Simulation summary

Calculations on ZrPdIn$_{2}$ (space group P4/mmm) with PBEsol+SOC yield a V/N of 19.2 A^3/atom.

With r²SCAN, we obtain for Ni$_{6}$Zn$_{2}$N (space group P4/mmm) a V/N of 10.6 A^3/atom.

Calculations on BeCd$_{3}$Se$_{4}$ (space group P-43m) with MACE-MPA-0+D3(BJ) (machine-learned potential) yield a V/N of 25.2 A^3/atom.

With rVV10, we obtain for Hf$_{3}$S$_{5}$Te (space group R3) a V/N of 24.7 A^3/atom.

Calculations on MgHg$_{4}$O$_{5}$ (space group I4/m) with GGA-PBEsol yield a V/N of 13.5 A^3/atom.

With GGA-PBEsol, we obtain for CaMnSi$_{2}$O$_{6}$ (space group R-3) (-1% uniaxial strain along [11-20]) a V/N of 12.4 A^3/atom. As measured, unstrained CaMnSi2O6 (C2/c) has a volume of 11.65 Å³/atom (diffraction).

Calculations on AuAsTe$_{4}$ (space group C2/m) with r²SCAN yield a V/N of 27.0 A^3/atom.

With LAK, we obtain for Mo$_{3}$Rh (space group Pm-3n) a V/N of 15.9 A^3/atom.

Calculations on ZrMoN2 (space group P-6m2) with LDA yield a V/N of 10.5 A^3/atom.

Calculations on Ca$_{3}$La$_{2}$ (space group R-3m) (at 4 GPa) with r²SCAN yield a V/N of 35.0 A^3/atom.

Calculations on AgHTe (space group P2$_{1}$/m) with r²SCAN yield a V/N of 21.6 A^3/atom.

Calculations on LaInF4 (space group C2/c) with HSE03+SOC yield a V/N of 22.9 A^3/atom.